Computed values

Task: estimate the GGA-PBE result for orthorhombic NbSi8V2W in Pmmm, orthorhombic (external pressure of 8 GPa).
Answer: lattice parameter a 3.150 Å, unit-cell parameter b 6.320 Å, length of lattice vector c 7.843 Å, ρ 6.416 g/cm^3, average nearest-neighbor distance 2.540 Å and minimum first-shell distance around Si 2.482 Å

Task: estimate the GGA-PBEsol result for trigonal Fe5Mn in P-3m1, trigonal (biaxial ε_∥ = -1.5%, (0001) plane).
Answer: lattice parameter a 3.874 Å, length of lattice vector c 4.868 Å, ρ 8.769 g/cm^3, average nearest-neighbor distance 2.379 Å, minimum first-shell distance around Mn 2.378 Å and largest Mn–ligand distance in the first coordination shell 2.434 Å

Q: What does PBE+D3(BJ) give for trigonal Ag4ClI3 in P3m1, trigonal ([11-20] axis strained uniaxially by +1%)?
A: The lattice parameter a is 4.390 Å, the length of lattice vector c is 13.97 Å, the ρ is 5.987 g/cm^3, the average nearest-neighbor distance is 2.781 Å, the minimum first-shell distance around Cl is 2.630 Å and the largest Cl–ligand distance in the first coordination shell is 2.703 Å.

Task: estimate the GGA-PBE result for orthorhombic BCo in Cmcm, orthorhombic.
Answer: lattice parameter a 2.861 Å, unit-cell parameter b 7.191 Å, length of lattice vector c 3.036 Å, ρ 7.419 g/cm^3, average nearest-neighbor distance 1.959 Å and minimum first-shell distance around B 1.842 Å
Experiment gives BCo (Pnma) a density of 7.25 g/cm³ (291 K).

Task: estimate the PBE+D3(BJ) result for monoclinic InS in C2/m, monoclinic (biaxial ε_∥ = -0.5%, (001) plane).
Answer: lattice parameter a 11.63 Å, unit-cell parameter b 3.953 Å, length of lattice vector c 4.289 Å, ρ 5.299 g/cm^3, average nearest-neighbor distance 2.552 Å and minimum first-shell distance around In 2.552 Å
Measurements on unstrained InS (Pnnm) find a density of 5.18 g/cm³.

Task: estimate the rev-vdW-DF2 result for AuTlAsCl in P3m1.
Answer: lattice parameter a 4.284 Å, length of lattice vector c 7.832 Å, ρ 6.827 g/cm^3, average nearest-neighbor distance 2.680 Å, minimum first-shell distance around Cl 2.886 Å and largest Cl–ligand distance in the first coordination shell 2.886 Å

Task: estimate the PBE+D3(BJ) result for monoclinic Cl4Hf in P2/c, monoclinic ([001] axis strained uniaxially by -1%).
Answer: lattice parameter a 6.273 Å, unit-cell parameter b 7.376 Å, length of lattice vector c 6.114 Å, ρ 3.960 g/cm^3, average nearest-neighbor distance 2.382 Å and minimum first-shell distance around Cl 2.317 Å
In the lab, Cl4Hf (P2/c) shows a = 6.327, b = 7.377, c = 6.2 Å (diffraction, on the paper's own axes). In the lab, unstrained Cl4Hf (P2/c) shows a density of 3.9 g/cm³.

Q: What does GGA-PBE give for tetragonal InPbPt5 in P4/mmm, tetragonal?
A: The lattice parameter a is 4.020 Å, the length of lattice vector c is 8.057 Å, the ρ is 16.55 g/cm^3 and the average nearest-neighbor distance is 2.840 Å.